DFT results

We ran TPSS on tetragonal barium titanate [P4mm] (uniaxial strain ε = -1% along [001]) and found that its computed smallest direct gap is 2.538 eV. As measured, unstrained BaTiO3 (tetragonal, P4mm) has a smallest direct gap of 3.05 eV (single crystal, 298 K, from k^2 extrapolation, optical absorption edge).

When a 2D sheet of SnO (tin monoxide) (biaxial strain ε∥ = +1.2%) is calculated with WC, the electron affinity is 2.35 eV.

We ran rigid-ion Morse (force field) on SnGe2O6 [C2] and found that its volume is 18.2 Å³/atom.

We ran PBE on a 2D sheet of TaSe2 (tantalum diselenide) and found that its formation energy is -0.78 eV/atom.

When 4H-silicon carbide is calculated with PET-OMAD-S (machine-learned potential), the energy relative to the R3m structure is 1.06 meV/atom.

When TiVCo2Si2 [Pmc21] (uniaxial strain ε = +1.2% along [001]) is calculated with PBE, the density of states within about 0.4 eV of the Fermi level is 0.782 states/eV per atom, the energy relative to the unstrained cell is 1.230 meV/atom and the uniaxial stress, positive in tension is 2.719 GPa.

When Ga4AsPSb2 [Pm] is calculated with PBE (remark: doubtful), the elastic Debye temperature is 294.9 K.

We ran rVV10 on Ge2SbAlTe5 [P3m1] and found that its density is 5.777 g/cm³, its mean distance to the nearest neighbour is 2.947 Å, its lattice constant a is 4.254 Å, its lattice constant c is 17.09 Å and its mean distance from the Al site to its 3 nearest neighbours is 2.824 Å.

When ScHf3 [P63/mmc] (uniaxial strain ε = +0.8% along [0001]) is calculated with PET-OMAD-S (machine-learned potential), the energy relative to the unstrained cell is 0.522 meV/atom and the uniaxial stress, positive in tension is 0.988 GPa.

We ran EAM (force field) on CuCo2Ni3 [C2/m] and found that its shear modulus (Hill average) is 75.11 GPa and its Young's modulus (Hill average) is 196.7 GPa.

We ran mBJ on NaScSe2O6 [Pnma] and found that its computed band gap is 5.01 eV. Measurements on it find an optical gap of 5.5 eV (298 K, UV-vis diffuse reflectance).

We ran MS2 on Zn6SeSTe4 [C222] and found that its electron effective mass is 0.12 m_e.

We ran PBEsol on Sr2TiPbO6 [I4/m] and found that its static dielectric constant is 42.9.

We ran PBE on Ta4VFe5B5 [Pmmn] and found that its largest spin moment on one atom is 1.500 μB.

We ran LDA on Re2RuB2 [P4/mbm] and found that its density of states within about 0.2 eV of the Fermi level is 0.625 states/eV per atom.

When Fe7PtPd6 [P4/mmm] (under biaxial strain of -0.75% in the (001) plane) is calculated with PBEsol, the magnetic moment is 1.61 μB/atom.